{"compound": "WMoTe4", "space_group": "C2/m, #12", "method": "PET-OMat-S+D3(BJ) (machine-learned potential)", "remark": "without LO-TO splitting", "highest Γ-point phonon frequency [1/cm]": 278}
{"compound": "Bi4SeS5", "space_group": "Pm, #6", "system": "freestanding sheet, 1L", "method": "PBE+D3(BJ)", "remark": "doubtful", "VBM depth below vacuum [eV]": 6.15}
{"compound": "2H-stannic sulfide", "system": "freestanding sheet, 3-layer slab", "method": "HSE06", "calculated E_g^dir [eV]": 2.559, "measured": "bulk SnS2 (CdI2 type, P-3m1): smallest direct gap = 2.88 eV (single crystal, forbidden direct transitions, optical absorption)"}
{"compound": "ZnSiN2", "space_group": "R3m", "method": "AM05", "calculated energy band gap [eV]": 0.70}
{"compound": "CuAg3I4", "space_group": "P-43m, #215", "method": "GFN1-xTB (tight binding)", "compression modulus [GPa]": 45}
{"compound": "Zr4S6TeSe", "system": "freestanding sheet", "method": "PBE", "CBM depth below vacuum [eV]": 5.17}
{"compound": "YSc5N6", "space_group": "C2/m", "method": "PET-OMAD-S (machine-learned potential)", "VRH shear modulus G [GPa]": 150.6, "VRH Young's modulus [GPa]": 358.2}
{"compound": "GaSBr", "space_group": "Pmmn, #59", "method": "HSE06@PBE", "calculated energy band gap [eV]": 2.22}
{"compound": "face-centered cubic palladium", "system": "neutral interstitial H atom, 27 atoms/cell", "method": "r2SCAN", "remark": "doubtful", "density of electronic states g(E) within roughly 0.4 eV on either side of the Fermi level [states/eV per atom]": 1.410}
{"compound": "Rb3TaO8", "space_group": "I-42m", "method": "optB86b-vdW", "atomic volume [Å3/atom]": 16.6, "measured": "volume = 16.76 Å³/atom (diffraction)"}
{"compound": "MnP-type palladium monogermanide", "method": "r2SCAN", "atomic volume [Å3/atom]": 16.1, "measured": "volume = 15.75 Å³/atom (diffraction)"}
{"compound": "Rb2Pd3Se4(010) slab", "space_group": "Fddd, #70", "system": "11.1 Å thick film", "method": "PET-OMAD-S+D3(BJ) (machine-learned potential)", "surface energy γ [J/m^2]": 1.06}
{"compound": "CoRu(11-20) slab", "space_group": "R-3m, #166", "system": "9.0 Å thick film", "method": "r2SCAN", "remark": "doubtful: it includes the strain energy of another functional's geometry", "surface energy γ [J/m^2]": 2.50}
{"compound": "Sc2Ni2Sn(100) slab", "space_group": "P4/mbm, #127", "system": "3.5 Å thick film", "method": "r2SCAN", "density of electronic states g(E) within roughly 0.2 eV on either side of the Fermi level [states/eV per atom]": 0.687}
{"compound": "TiVRuC", "space_group": "P-3m1, #164", "system": "B substitutional on C (next to 6 Ti), 1 of 8 replaced", "method": "PBEsol", "a-axis lattice constant [Å]": 2.895, "lattice constant c [Å]": 12.95, "mean dopant–neighbour distance over the 6 closest atoms [Å]": 2.123, "volume change per atom [%]": 0.580}
{"compound": "rock-salt NaF", "space_group": "Fm-3m", "system": "(001) surface, 4.5 Å film", "method": "LDA", "VBM depth below vacuum [eV]": 7.17}
{"compound": "rammelsbergite (nickel diarsenide)", "method": "PBEsol", "atomic volume [Å3/atom]": 16.0, "measured": "volume = 16.29 Å³/atom (diffraction)"}
{"compound": "Na4HgP2", "space_group": "R-3m, #166", "method": "r2SCAN", "calculated largest E_g near the Fermi energy [eV]": 1.246, "calculated electronic gap between occupied and empty levels [eV]": 1.246}
{"compound": "tin difluoride(001) slab", "space_group": "P4_12_12, #92", "system": "8.5 Å thick film", "method": "PBEsol", "remark": "doubtful: it includes the strain energy of another functional's geometry", "surface energy γ [J/m^2]": 0.05}
{"compound": "Ba2ZrTiO6", "space_group": "P4/mmm, #123", "method": "r2SCAN", "a-axis lattice constant [Å]": 5.784, "lattice constant c [Å]": 4.127, "density ρ [g/cm³]": 6.130, "mean nearest-neighbour distance [Å]": 2.187, "average bond length from Ba to its 12 closest atoms [Å]": 2.901}
{"compound": "Y4CaCdSe8", "space_group": "F-43m, #216", "method": "PBEsol", "compression modulus [GPa]": 54}
{"compound": "CoCuSn2", "space_group": "P-3m1", "system": "(11-20) surface, 6.0 Å film", "method": "LDA", "work function [eV]": 4.65}
{"compound": "TiTaNbC3", "space_group": "I4mm, #107", "method": "LDA", "remark": "doubtful: it includes the strain energy of another functional's geometry", "formation energy [eV per atom]": -0.82}
{"compound": "MgZnSe2", "space_group": "R3m, #160", "method": "PBE", "remark": "without LO-TO splitting", "highest Γ-point phonon frequency [1/cm]": 283}